DFT results

In2Ti2O7 (C2/m), P substituting for O (2-fold site), 1 in 21 | vdW-DF (remark: doubtful) | computed largest gap near EF 1.087 eV
Sr3Bi2S4Te2 (R-3m) | r2SCAN+D3(BJ) | computed largest gap near EF 1.355 eV | computed energy gap between occupied and unoccupied states 1.355 eV
Mg2SiO4 (P-3m1), In substituting for Si, 1 in 6 | DFT-HSE06 | computed largest gap near EF 5.021 eV | computed energy gap between occupied and unoccupied states 0.720 eV | total magnetization of the cell 1 μB | largest on-site spin moment 0.268 μB [measured: undoped Mg2SiO4 (forsterite, Pnma): band gap = 8.8 eV]
Ga2AsSb (P1) | DFT-HSE06 | computed largest gap near EF 0.743 eV | computed energy gap between occupied and unoccupied states 0.743 eV [measured: GaAs0.5Sb0.5 (alloy, F-43m): band gap = 0.81 eV]
Cu2HgSiS4 (Pmn21) | DFT-HSE06 | computed largest gap near EF 1.662 eV | computed energy gap between occupied and unoccupied states 1.662 eV
post-perovskite magnesium metagermanate (Cmcm) | DFT-HSE06 | computed largest gap near EF 4.745 eV | computed energy gap between occupied and unoccupied states 4.745 eV [measured: MgGeO3 (Pbca): optical gap = 5.68 eV (polycrystal, 295 K, diffuse reflectance)]
KNaAu2Se2 (Amm2), neutral native Na interstitial (Na(i)), calculated in a cell of 24 atoms | mBEEF | computed largest gap near EF 1.165 eV | computed energy gap between occupied and unoccupied states 0.000 eV
In5Al3Sb8 (Amm2) | DFT-HSE06 | computed largest gap near EF 0.901 eV | computed energy gap between occupied and unoccupied states 0.901 eV
K2PdF3Cl (Amm2), neutral Cl monovacancy (V(Cl)), calculated in a cell of 28 atoms | DD-r2SCANH (remark: doubtful) | computed largest gap near EF 5.275 eV
HP-bismuth(III) oxide, As dopant on a Bi site (As(Bi)) (3-fold site), substituted fraction x = 1/16 | N12 | computed largest gap near EF 1.689 eV | computed energy gap between occupied and unoccupied states 1.689 eV [measured: undoped Bi2O3 (α): band gap = 2.85 eV (indirect)]
β-copper gallium oxide, In dopant on a Ga site (In(Ga)), doped with 12.5% indium | DFT-r2SCAN | computed largest gap near EF 0.275 eV | computed energy gap between occupied and unoccupied states 0.275 eV [measured: CuGaO2 (Pna21): optical gap = 1.47 eV (at an unstated temperature, by diffuse reflectance, on a powder)]
CdZn4Se2Te3 (Cm), neutral Se monovacancy (V(Se)) (next to 2 Cd and 2 Zn), calculated in a cell of 30 atoms | DFT (LDA) | computed largest gap near EF 1.013 eV | computed energy gap between occupied and unoccupied states 1.013 eV